DFT results

6H-carborundum (P63mc), initial symmetry P63mc, configuration 1
functional: DFT (LDA)
computed bandgap: 1.97 eV
experimental value: band gap 2.86 eV (α (mainly 6H), 298 K)

CuAu-ordered Ga0.5Al0.5N, ε = -3% along [001], all other strain components zero
functional: DFT-HSE06
computed bandgap: 4.43 eV

nickel monoxide (NiO) (R-3m)
functional: DFT-r2SCAN
computed bandgap: 2.32 eV
experimental value: band gap 3.5 eV (4 K, optical reflectivity)

ordered Mg0.5Cd0.25Zn0.25S (Cm)
functional: r2SCAN+D4
computed bandgap: 2.78 eV

WMo3O12 (Pm), +1.5% uniaxial strain along [100]
functional: PBE+rVV10L
computed bandgap: 1.71 eV

ordered Sc0.5Ga0.5N (C2/m)
functional: TPSS
computed bandgap: 1.19 eV

BaSrTiSnO6 (F-43m)
functional: HSE06+D3(BJ)-ATM
computed bandgap: 4.98 eV

ordered Mg0.5Zn0.5O (Cmmm)
functional: HSE06@PBE
computed bandgap: 3.87 eV
experimental value: Mg0.5Zn0.5O (alloy): band gap 4.5 eV (film, metastable solid solution)

ordered Hf0.5Zr0.25Ti0.25O2 (I-42m), under uniaxial strain of +1.6% in the [100] direction
functional: HSEsol
computed bandgap: 4.92 eV

Ga7BP8 (Pm), at the lattice parameters of Ga7BAs8
functional: DFT-r2SCAN
computed bandgap: 1.14 eV

RuNi3Si8 (Cmmm)
functional: DFT-r2SCAN
computed bandgap: 0.00 eV

SrPd2BiP (I4mm)
functional: DFT-PBEsol
computed bandgap: 0.00 eV

NaHTeO4 (P21/c), on the lattice of NaHSeO4
functional: HSE06@PBE
computed bandgap: 4.33 eV

HgZn3S3Se (P3m1)
functional: mBJ
computed bandgap: 2.12 eV

fluorite-type mercury(II) fluoride, at the lattice parameters of CdF2
functional: DFT-PBE
remark: doubtful
computed bandgap: 0.82 eV

ordered In0.25Ga0.75Te (P3m1)
functional: PBE+D2
computed bandgap: 0.22 eV

LiIrAl2 (Fm-3m), at the lattice parameters of LiIrGa2
functional: DFT-PBEsol
computed bandgap: 0.00 eV

yttrium nickel borocarbide (YNi2B2C) (I4/mmm)
functional: DFT-PBE
computed bandgap: 0.00 eV
experimental value: band gap 0 eV (a metal, no gap)

stannite-type copper cadmium tin selenide
functional: r2SCAN+D3(BJ)
computed bandgap: 0.00 eV
experimental value: band gap 0.89 eV

CaCu5-type SrCu5, biaxially strained by +1.5% in the (0001) plane
functional: DFT-PBE
computed bandgap: 0.00 eV

marcasite-type iron diselenide
functional: DFT-PBE
remark: doubtful
computed bandgap: 0.37 eV
experimental value: band gap 0.9 eV

Al2NP (R3m)
functional: DFT-HSE06
computed bandgap: 0.30 eV

Mg2CrSeO8 (Amm2)
functional: HSE03
computed bandgap: 3.57 eV

CoRhNi2Cu2 (Pmm2)
functional: DFT-PBE
computed bandgap: 0.00 eV

Sc2NbSbO8 (Cm)
functional: DFT-PBEsol
computed bandgap: 3.17 eV

ordered Ga0.5Al0.5Sb (R3m)
functional: optB88-vdW
computed bandgap: 0.42 eV

C2Si3 (Cm)
functional: revPBE
computed bandgap: 0.00 eV

ordered ZnSe0.5Te0.5 (R3m), under uniaxial strain of -1% in the [0001] direction
functional: PBE0@PBE
computed bandgap: 2.14 eV
experimental value: unstrained ZnSe0.5Te0.5 (alloy, F-43m): band gap 2.3 eV

hafnium dioxide (HfO2) (P42/nmc), under uniaxial strain of +2% in the [001] direction
functional: GW (G₀W₀@PBE)
computed bandgap: 6.29 eV
experimental value: unstrained HfO2 (phase not stated): band gap 5.68 eV (approximate value)

CsLiSO (P3m1), at the lattice parameters of RbLiSO
functional: PBE+SOC
computed bandgap: 1.00 eV

Sr2CdWO6 (Imm2)
functional: LAK
computed bandgap: 3.66 eV

cubic strontium tin oxide (Pm-3m)
functional: GW (G₀W₀@PBE)
computed bandgap: 2.92 eV
experimental value: SrSnO3 (perovskite, Pnma): optical gap 4.06 eV